Computed values

Within DFT (PBE), the (100) surface of orthorhombic TiNiSi (space group Pnma) (12.3 Å film) is found to have a work function of 4.69 eV.
rock-salt ScN (space group Fm-3m) was studied in DFT (PBE), where its volume equals 11.5 Å³ per atom. In the lab, it shows a volume of 11.39 Å³/atom (diffraction).
Within HSEsol, NaLaZr₂O₆ (space group Cmmm, no. 65) is found to have a calculated band gap of 4.00 eV.
The (11-20) surface of Al5P3As2 (space group R3m) (7.9 Å film) was studied in DFT (PBEsol), where its electron affinity equals 4.43 eV.
A (11-20)-oriented surface of sodium bismuth disulfide (NaBiS₂) (space group R-3m, no. 166) (8.1 Å thick) was studied in DFT (PBE), where its calculated smallest direct gap equals 2.030 eV. Measurements on NaBiS2 (alloy, Fm-3m) find a band gap of 1.4 eV (nanostructure, optical absorption).
A sheet of Sn2SSe (space group Pmc21) (1 layer) was studied in HSE06@PBE, where its ionization potential equals 4.73 eV.
Within r2SCAN meta-GGA, MoReS₂Te₂ (space group Imm2, no. 44) is found to have a lattice constant a of 7.037 Å, a lattice constant b of 7.354 Å and a lattice constant c of 10.28 Å.
Within DFT (PBEsol), lead on the scandium site (site 1 of 2) in GaSc₃O₆ (space group R-3, no. 148) (1/12 substitution) (remark: doubtful) is found to have a calculated widest gap near the Fermi level of 1.919 eV.
Within EAM (force field), the (110) surface of FePtNi2 (space group Imma) (6.3 Å film) is found to have a surface energy of 2.18 J/m².
Within PET-OMat-S+D3(BJ) (machine-learned potential), Ba₃Zn₂As₄ (space group C2/m, no. 12) is found to have a volume of 27.6 Å³ per atom. As measured, Ba3Zn2As4 (C2/m) has a volume of 28.08 Å³/atom (296 K, diffraction).
Within r2SCAN+rVV10, a 2D form of TaWS₄ (space group Cm, no. 8) (1 ML) is found to have a density of states within about 0.2 eV of the Fermi level of 0.350 states/eV per atom.
α-SnO (space group P4/nmm) was studied in PBE+D3, where its volume equals 18.6 Å³ per atom. As measured, it has a volume of 17.48 Å³/atom (diffraction).
Within PBE0@PBE, a neutral Se vacancy (next to 3 Bi and 3 Sb) in a sheet of BiSbSe3 (35-atom cell) is found to have a calculated widest gap near the Fermi level of 1.770 eV and a calculated gap between filled and empty levels of 1.770 eV.
Within LAK, nitrogen on the oxygen site (4-fold site) in RhAlO₃ (space group P6₃/mmc, no. 194) (16.7% N substitution) is found to have a net spin moment of the cell of 0.959 μB and a largest spin moment on one atom of 0.564 μB.
Within r2SCAN meta-GGA, a (001)-oriented surface of B1 niobium(IV) carbide (9.0 Å thick) is found to have a surface energy of 1.53 J/m². Measurements on NbC (Fm-3m) find a mean surface energy of 2.35 J/m².
A sheet of As4TeSe5 was studied in DFT (PBEsol), where its mean distance to the nearest neighbour equals 2.428 Å, its height between the outermost atoms equals 3.210 Å, its lattice constant a equals 4.165 Å, its lattice constant b equals 12.13 Å, its mean distance from Se to its 2 nearest neighbours equals 2.442 Å and its mean distance from Te to its 2 nearest neighbours equals 2.633 Å.
A (11-20)-oriented surface of ordered In₀.₂Ga₀.₄Al₀.₄Sb (space group R3m, no. 160) (8.8 Å thick) was studied in PET-OMat-S+D3(BJ) (machine-learned potential), where its surface energy equals 0.64 J/m².
Platinum on the rhodium site (4-fold site) in MgRh₆As₄ (space group P-6m2, no. 187) (1/18 substitution) was studied in DFT (PBE) (remark: doubtful: it includes the strain energy of another functional's geometry), where its substitution energy equals 0.36 eV.
Within r2SCAN meta-GGA, a neutral Sc vacancy in ScAlN2 (space group P3m1) (36-atom cell) is found to have a calculated widest gap near the Fermi level of 2.519 eV and a calculated gap between filled and empty levels of 0.527 eV.
Within DFT-LDA, a 2D form of tungstenite (tungsten disulphide) (space group P6₃/mmc, no. 194) (3-layer-thick film) is found to have a calculated band gap of 1.18 eV. In experiments on WS2 (P63/mmc), the optical gap is 2.09 eV (nanostructure, 1 layer, 5 K, photoluminescence).
Zn substituting for B (site 3 of 5) in GaB5P3As3 (space group P3m1) (1 in 15) was studied in DFT (PBEsol), where its density of states within about 0.4 eV of the Fermi level equals 0.060 states/eV per atom.
Sn2SSe3 (space group Pm) was studied in PBEsol+D3, where its calculated band gap equals 0.47 eV.
ZnSiCS (space group R3m, no. 160) was studied in DFT-LDA, where its calculated band gap equals 0.00 eV.
Hydrogen on the oxygen site (next to 3 Mg and 3 Zn) in ordered Mg₀.₇₅Zn₀.₂₅O (space group R-3m, no. 166) (1/16 substitution) was studied in DFT (PBEsol), where its calculated widest gap near the Fermi level equals 3.518 eV and its calculated gap between filled and empty levels equals 0.000 eV.